DFT results

| compound | symmetry | system | method | remark | result | measured |
|---|---|---|---|---|---|---|
| InLiAsCl | R3m | Se substituting for Cl (Se_Cl), 1 out of 7 | PBEsol+D3(BJ) | doubtful | total spin magnetic moment of the cell 0.003 Bohr magnetons; largest atomic spin magnetic moment 0.000 Bohr magnetons | - |
| SnAlY₂Ge₂ | C2/m | (100) slab, thickness t = 20.8 Å | DFT (PBEsol) | - | calculated band gap 0.00 eV | - |
| InNi₂Sc₂ | P4/mbm | - | DFT (PBEsol) | - | a 7.087 Å; lattice parameter c 3.286 Å | a = 7.168, c = 3.332 Å (X-ray powder diffraction) |
| TaSi3C4 | P3m1 | neutral C interstitial, 32-atom cell, from the pure elements | PET-MAD-S 1.6 (machine-learned potential) | - | formation energy 2.74 eV | - |
| cobalt aluminide | R3̄m | - | DFT (PBE) | - | volume 11.6 Å³/atom | - |
| BiInCs₂Br₄Cl₂ | I4/mmm | - | PET-OMat-S (machine-learned potential) | - | ΔHf -1.42 eV atom⁻¹ | - |
| zinc-blende gallium phosphide | F4̄3m | - | PET-MAD-S 1.6 (machine-learned potential) | - | bulk modulus B 78 GPa | bulk modulus 87.4 GPa (zincblende, EXAFS) |
| Cd₂GeSiO₆ | R3 | Sb substituting for Si (Sb_Si), 1 out of 4 | DFT (r2SCAN) | doubtful | substitutional energy 5.13 eV | - |
| Zn₃MgCdO₅ | Cm | - | DFT (PBE) | - | average distance between Zn and its 4 nearest neighbours 2.009 Å; average distance between Mg and its 4 nearest neighbours 1.990 Å | - |
| NbTiC₂ | R3̄m | B substituting for C (B_C), doped with 25% boron | revTPSS | - | DOS within ~0.4 eV of EF 0.297 states/eV per atom | - |
| SbNi2AlO6 | R3 | Sn substituting for Al, 1 in 4 | DFT (LDA) | doubtful: it includes the strain energy of another functional's geometry | substitutional energy 5.04 eV | - |
| Al₄AuPd | R3̄m | (112̄0) slab, thickness t = 6.4 Å | PW91 | doubtful: it includes the strain energy of another functional's geometry | surface energy 1.18 J m⁻² | - |